DFT results

YNi2Ga2 in Fddd / r²SCAN / volume 16.6 Å³ per atom
MnNi5Pd2 in I4/mmm / PET-OMat-S (machine-learned potential) / volume 12.2 Å³ per atom
tetragonal Ag₂CuAl₃ in P4/mmm / r²SCAN / volume 15.4 Å³ per atom
orthorhombic Pt₂Al in Pmma, biaxially strained by +3% in the (001) plane / MEAM (force field) / volume 14.9 Å³ per atom
rhombohedral NiO in R3̄m, uniaxial strain ∥ [11̄00]: -0.75% / PET-OMat-S (machine-learned potential) / volume 9.4 Å³ per atom; vs lab value: unstrained NiO (Fm-3m): volume = 9.08 Å³/atom (diffraction)
orthorhombic NbPdSi in Pnma, biaxially strained by -1.2% in the (010) plane / GGA-PBEsol / volume 14.7 Å³ per atom
rhombohedral Nb₅V₂ in R3̄m / PET-OMat-S (machine-learned potential) / volume 17.0 Å³ per atom
rhombohedral Au₂AgIn₂Sn in R3m, biaxially strained by -3.6% in the (0001) plane / PET-MAD-S 1.6 (machine-learned potential) / volume 22.4 Å³ per atom
orthorhombic Ca₂Co₂CuO₅ in Amm2, biaxially strained by +2% in the (001) plane / GGA-PBEsol / volume 11.6 Å³ per atom
tetragonal ZnY₂Pd₃ in P4/mmm, biaxially strained by +2% in the (001) plane / GGA-PBEsol / volume 18.8 Å³ per atom
tetragonal CdZnHfSe₄ in I4̄ / r²SCAN / volume 28.1 Å³ per atom
cubic Y₄As₃P in Pm3̄m / PET-OMat-S (machine-learned potential) / volume 24.3 Å³ per atom
cubic ReSTe in F4̄3m, biaxially strained by +3% in the (111) plane / r²SCAN / volume 22.6 Å³ per atom; vs lab value: unstrained ReSTe (F-43m): volume = 21.11 Å³/atom (296 K, diffraction)
Ca2PdCuP2 in P-6m2, +2% biaxial strain in the (0001) plane / SCAN / volume 19.6 Å³ per atom
BaMgAsH in P4/nmm / r²SCAN / volume 23.1 Å³ per atom
Ba2IrPdO6 in Fm-3m / vdW-DF / volume 14.7 Å³ per atom
PbCrF6 in Fm-3m / MACE-MPA-0 (machine-learned potential) / volume 20.7 Å³ per atom
hexagonal BeAl₂P₂ in P6₃/mmc / HSE / volume 16.9 Å³ per atom
orthorhombic Mg₂CdSnSe₄ in Fmmm / r²SCAN / volume 23.0 Å³ per atom
AlB2-type CrB₂ in P6/mmm, biaxially strained by +3% in the (0001) plane / GGA-PBEsol / volume 7.5 Å³ per atom; vs lab value: unstrained CrB2 (P6/mmm): volume = 7.82 Å³/atom (diffraction)
orthorhombic In₂Ga₂PAs₃ in Cmm2 / PET-MAD-S 1.6 (machine-learned potential) / volume 24.9 Å³ per atom
PbGe4O9 in C2 / HSE12s / volume 12.6 Å³ per atom; vs lab value: volume = 12.59 Å³/atom (diffraction)
tetragonal NiCoSn₄ in I422 / optB86b-vdW / volume 18.5 Å³ per atom
monoclinic Mg₂Co₂Si₃ in C2/m / r²SCAN / volume 13.7 Å³ per atom
CdHg4S2Se3 in Imm2 / PET-OMAD-S (machine-learned potential) / volume 27.2 Å³ per atom
tetragonal BeCaTe₂ in I4̄2d / HSE / volume 28.8 Å³ per atom
Heusler NbCo2Al in Fm-3m / r²SCAN / volume 13.1 Å³ per atom
tetragonal CdSnN₂ in I4̄2d / r²SCAN / volume 15.7 Å³ per atom
Ti2AlN in P63/mmc / GGA-PBEsol / volume 12.9 Å³ per atom
tetragonal TiMoCN in P4/mmm / r²SCAN / volume 10.0 Å³ per atom
orthorhombic ZrTe₅ in Cmcm, uniaxial strain ∥ [001]: -0.75% / rev-vdW-DF2 / volume 33.5 Å³ per atom
Sn4S3Te in Amm2, +0.8% biaxial strain in the (100) plane / GGA-PBEsol / volume 25.9 Å³ per atom